First-principles data

Gd2In (P63/mmc) / r2SCAN / spectral width of the hyperbolic regime: 0.00 eV / average interband contribution to Im(ε) in the 800–2500 nm range: 24
KAgBr6 (P-1) / r2SCAN+rVV10 shifted to the HSE06 gap / calculated energy difference ΔE (absorption onset minus band gap): 0.08 eV / direct optical absorption onset E_onset at 10 μm⁻¹: 2.59 eV / α_direct at λ = 589 nm: 1.0 per μm / ideal PCE at 0.5 μm absorber thickness (direct transitions only): 19.2 %
Ca5PdO6 (No. 12) / r2SCAN / modulus of rigidity: 76.2 GPa / modulus of elasticity in tension: 190 GPa / Poisson's coefficient ν: 0.24 / D_calc: 4.19 g cm⁻³ / bulk modulus B: 124 GPa / Ranganathan–Ostoja-Starzewski anisotropy index: 0.11
FeRuRhSi (No. 216) / r2SCAN / volume: 12.8 Å^3/atom
MgFe2Mo2O8Cl2 (No. 12) / r2SCAN+U / abs(C_Q) for Cl: 17.0 MHz / max. NQR freq. (Cl): 9.08 MHz
Sc4HfIr5 (P4/mmm) / r2SCAN / spectral width of the hyperbolic regime: 0.00 eV / average interband contribution to Im(ε) in the 800–2500 nm range: 37
Cu10Sb3 (P63/m) / r2SCAN / volume: 14.2 Å^3/atom
Ti5MoRh4 (P4/mmm) / r2SCAN / electric field gradient V_zz at Mo: 10.1 ×10²¹ V/m² / EFG asymmetry (Mo): 0.00 / abs(C_Q) for Mo: 5.37 MHz / max. NQR freq. (Mo): 1.61 MHz
Na2AgSrF8 (No. 2) / r2SCAN / calculated band gap: 0.43 eV
RbAuH2 (I4/mcm) / r2SCAN + SOC / spin-orbit-induced spin splitting in the valence band: 0.00 meV / spin-splitting coefficient α_VB: 0.00 eV Å / conduction-electron spin splitting: 0.00 meV / SOC-induced spin-splitting parameter α (conduction band): 0.00 eV Å
SrAu2ZnSi (No. 119) / r2SCAN / average Sr Bader charge: 1.46 e / average Au Bader charge: -1.12 e / average Zn Bader charge: 0.40 e / average Si Bader charge: 0.38 e
Ba2Pd2Au (C2/m) / r2SCAN / average interband contribution to Im(ε) in the 800–2500 nm range: 21
C11H11BrN2O2 (No. 4) / r2SCAN+rVV10 / NN H–N separation: 1.01 angstrom / NN C–H separation: 1.08 angstrom / NN O–N separation: 1.23 angstrom / NN C–N separation: 1.36 angstrom / closest C–C contact distance: 1.37 angstrom / NN C–Br separation: 1.99 angstrom
LiGeVO5 (P21/m) / r2SCAN / NN V–O separation: 1.60 angstrom / NN Ge–O separation: 1.74 angstrom / NN Li–O separation: 2.00 angstrom
Y8GeAs4S3 (R-3m) / r2SCAN / reflectivity at 450 nm: 31 % / reflectivity at 550 nm: 27 % / reflectivity at 633 nm: 28 % / reflectivity at 650 nm: 28 %
La2CoNiSi4 (No. 38) / r2SCAN / bulk modulus B: 109 GPa
Ag3SbF8 (C222) / r2SCAN+rVV10 / volume: 16.5 Å^3/atom
Sc3NiAl5 (No. 189) / r2SCAN / Drude plasma frequency: 3.22 eV / Fermi velocity v_F (rms): 4.77 ×10⁵ m/s / product of resistivity and mean free path: 23.3 ×10⁻¹⁶ Ω m² / minimum plasma frequency: 2.93 eV / largest principal plasma frequency: 3.36 eV / ρλ product along the best axis: 22.2 ×10⁻¹⁶ Ω m²
RbI3 (Pnma) / r2SCAN+rVV10 / ΔE_f: -0.91 eV per atom [expt.: formation enthalpy = -346.4 kJ/mol (298.15 K, National Bureau of Standards evaluation of solid-state cell and decomposition-pressure data)]
PrGaO3 (No. 62) / r2SCAN / ΔE_f: -2.90 eV per atom
In14SnSb (Amm2) / r2SCAN / In 5s PDOS per atom integrated over occupied states: 1.3 / In 5s-band center vs. E_F (occupied states): -4.68 eV / In 5p PDOS per atom integrated over occupied states: 1.7 / In 5p-band center vs. E_F (occupied states): -3.49 eV / Sn 5s PDOS per atom integrated over occupied states: 1.5 / Sn 5s-band center vs. E_F (occupied states): -6.67 eV
La2Pd2SiAs (No. 187) / r2SCAN / La 5d contribution to N(E_F) in states per eV per La atom: 0.36 / La 4f contribution to N(E_F) in states per eV per La atom: 0.056 / Pd 4d contribution to N(E_F) in states per eV per Pd atom: 0.25 / Si 3p contribution to N(E_F) in states per eV per Si atom: 0.74 / As 4s contribution to N(E_F) in states per eV per As atom: 0.008 / As 4p contribution to N(E_F) in states per eV per As atom: 0.26
BaYCu10 (Pmmm) / r2SCAN / Re ε_r at 633 nm wavelength: -7.1 / imaginary permittivity ε″ at 633 nm: 9.6
Ca3Mg2Au3 (No. 193) / r2SCAN / lightness (L*): 86 / a* (CIELAB colour): -1 / CIELAB b*: 1 / chroma (C*_ab): 1